Simulation summary

* wurtzite gallium phosphide in P6₃mc, no. 186, +1.8% shear, axes [0001] and [112̄0]: GW (G0W0@PBEsol) calculated band gap Eg 2.07 eV [experiment: GaP (P63mc): band gap = 2.19 eV (nanostructure, film, 10 K, photoluminescence excitation)]
* layered Li2MnO3 in C2/m, +1.6% uniaxial strain along [010]: LDA longest center-to-vertex distance in the O coordination polyhedron 2.114 Å, avg. transverse strain εT -0.311 %
* ReMn2O6 in P42/mnm: PBE+U magnetization M 1.00 μ_B/atom
* W₂NbCN₂ in P6̄m2, no. 187, -0.8% equibiaxial strain in (0001): PET-OMAD-S (machine-learned potential) energy relative to the unstrained structure 2.764 meV/atom, average in-plane normal stress (+ tensile, − compressive) -5.409 GPa
* SnIn₂CuO₆ in P6̄m2, no. 187, at a pressure of 5 GPa: r2SCAN+rVV10 largest local magnetic moment (spin contribution) 0.713 μ_B
* FeCrO₃ in R32, no. 155: PET-OMat-S (machine-learned potential) (remark: without LO-TO splitting) top zone-centre optical mode 638 cm^-1
* NiPdRuSi₆ in P3m1, no. 156: vdW-DF-C09 average volume per atom 14.8 A^3/atom
* Sc2GaAlO6 in Cm: GGA-PBEsol conduction-band effective mass 0.53 m_0
* CoCrS2I2, sheet: PBEsol+U calculated band gap Eg 0.00 eV
* Hf₃GeO₈ in P4̄3m, no. 215: GGA-PBEsol low-frequency dielectric constant 20.6
* SnGeSi₂Se₈ in P3, no. 143: GGA-PBE formation energy -0.10 eV/atom
* NiPdFe₂ in P4/mmm, no. 123, +1.5% equibiaxial strain in (001): GGA-PBEsol a 3.669 Å, lattice parameter c 3.623 Å, calculated density 9.425 g cm⁻³, mean NN distance 2.578 Å, shortest Fe–X distance (X in the first shell) 2.578 Å, longest center-to-vertex distance in the Fe coordination polyhedron 2.594 Å
* nickel, spin-polarized, FM: GGA-PBE average volume per atom 10.9 A^3/atom [experiment: Ni (Fm-3m): volume = 10.94 Å³/atom (293 K, diffraction)]
* Al₃PAsSb in P3m1, no. 156: GGA-PBEsol calculated density 3.551 g cm⁻³, mean NN distance 2.454 Å, a 4.076 Å, lattice parameter c 10.03 Å, average nearest-neighbor distance at the 4-coordinate Al site 2.503 Å
* ordered Ge₀.₅Si₀.₅O₂ in I4̄, no. 82, +2.4% equibiaxial strain in (110): GGA-PBEsol conduction-band effective mass 0.56 m_0
* BN in F-43m: AM05 calculated band gap Eg 4.30 eV [experiment: band gap = 6.0 eV (cubic (zincblende), indirect)]